First-principles data

## ZnAl2SiO6 [No. 164]
PBE+D3(BJ) results
calculated bandgap: 0.6 eV

## TaNbCr4 [F-43m], +2% biaxial strain in the (001) plane
LDA results
calculated bandgap: 0.0 eV

## LuH3O3 [No. 173]
HSE06@PBE results
calculated bandgap: 5.8 eV

## Ge2HfZrO6 [No. 123]
PBEsol results
calculated bandgap: 1.4 eV

## Cr3MnSe4 [No. 10], ε = +3.6% along [100], all other strain components zero
PBE results
calculated bandgap: 0.0 eV

## fluorite ZrO2
HSE06@PBE results
calculated bandgap: 5.4 eV
expt.: band gap 5.7 eV (cubic)

## Ga2SeS [No. 187]
rev-vdW-DF2 results
calculated bandgap: 0.8 eV

## Ti2MoN3 [Immm], at 12 GPa
WC results
calculated bandgap: 0.0 eV

## Ta2O5 [Pmm2], -3.6% uniaxial strain along [010], other dimensions held
PBE results
calculated bandgap: 2.2 eV
expt.: unstrained Ta2O5 (phase not stated): band gap 4.0 eV (approximate)

## Zr3GeO8 [No. 25]
r²SCAN results
calculated bandgap: 2.6 eV

## SiGe5N8 [No. 9], ε_biax = -1.6% in the (001) plane
HSE06 results
calculated bandgap: 4.6 eV

## Ag3Au3Sn2 [No. 166]
r²SCAN results
calculated bandgap: 0.0 eV

## PbClI [No. 216]
HSE06@PBE results
calculated bandgap: 3.2 eV

## Ag2MgHgAs2S6 [No. 1], +1.5% axial strain in the [100] direction
HSE06+D3(BJ) results
calculated bandgap: 2.4 eV

## Cd2SeTe [No. 156]
HSE06 results
calculated bandgap: 0.9 eV

## Pb5MgS4Se2 [No. 38]
LDA results
calculated bandgap: 0.6 eV

## Ni3Sb [No. 194], +1.5% (0001) biaxial strain, out-of-plane dimension fixed
WC results
calculated bandgap: 0.0 eV

## wurtzite InP
rSCAN results
calculated bandgap: 1.1 eV
expt.: InP (P63mc): band gap 1.42 eV (nanostructure, 300 K, photoluminescence)

## kesterite-type Cu2ZnSnSe4
r²SCAN results
calculated bandgap: 0.0 eV
expt.: band gap 1.04 eV

## WMoS4 [No. 187]
HSE06@PBE results
calculated bandgap: 1.4 eV
expt.: WMoS4 (alloy, P63/mmc): band gap 1.4 eV (photoluminescence at ambient conditions)

## In2AsN [No. 115]
r²SCAN results
calculated bandgap: 0.0 eV

## PbSi3C2Ge2 [P3m1], on the lattice of SnSi3C2Ge2
PBE results
calculated bandgap: 0.0 eV

## RuIr [No. 221], with the lattice vectors of RuAl
revPBE results
calculated bandgap: 0.0 eV

## In2Al2BN5 [R3m], at 12 GPa
PBE results
calculated bandgap: 0.4 eV